Formula	Space group	System	Theory	Remark	Result	experiment
trigonal WMoS₂Se₂	P3m1, #156	under uniaxial strain of -1% in the [112̄0] direction	GLLB-SC	-	hole mass (harmonic mean over directions) 0.799 m_e	-
tetragonal In₂PAs	P4̄m2, #115	-	DFT (r2SCAN)	-	bulk modulus 63 GPa	-
Heusler TiFe₂Sn	-	biaxial ε∥ = -0.5%, (001) plane	DFT-PBE	doubtful	density of states within about 0.2 eV of the Fermi level 0.109 states/eV per atom	-
cubic Li₂InSn	Fm3̄m, #225	-	PET-OMAD-S (machine-learned potential)	-	lowest optical phonon at the zone centre (negative if imaginary) 81.96 cm⁻¹	-
Nb3VO8	C222	-	DFT-PBEsol	-	volume 11.3 Å³/atom	-
cubic SnV₃O₄F₆	Fm3̄m, #225	-	PBE+U	-	formation energy -2.52 eV/atom	-
In2GaAlO6	P-6m2	-	DFT-PBE	-	bulk modulus 175 GPa	-
cubic BaPbO3	Pm-3m	-	DFT-PBEsol	doubtful	density of states within about 0.2 eV of the Fermi level 0.124 states/eV per atom	-
cubic Li₂CdPb	Fm3̄m, #225	-	MACE-MPA-0 (machine-learned potential)	-	bulk modulus 27 GPa	-
Ge4Si5C3	P3m1	-	PBE+D3(BJ)	-	formation energy 0.73 eV/atom	-
hexagonal K₅AgSe₃	P6̄2m, #189	-	r²SCAN+rVV10	-	volume 35.3 Å³/atom	-
trigonal GeSc₄Te₇	P3̄m1, #164	-	rev-vdW-DF2	-	hole mass (harmonic mean over directions) 0.349 m_e	-
cubic boron nitride	F4̄3m, #216	under uniaxial strain of -3% in the [111] direction	GFN1-xTB (tight binding)	-	volume 5.7 Å³/atom	unstrained BN (F-43m): volume = 5.91 Å³/atom (diffraction)
LiAgCo2O4	P63/mmc	-	DFT (r2SCAN)	-	largest spin moment on one atom 0.000 μB	-
orthorhombic NaThCuS₃	Cmcm, #63	-	DFT-PBEsol	without LO-TO splitting	highest zone-center phonon frequency 318 cm-1	-
C14 NbMn₂	-	-	TPSS	-	density of states within about 0.4 eV of the Fermi level 1.397 states/eV per atom; spin polarisation near the Fermi level 2.82 %; largest spin moment on one atom 0.926 μB	-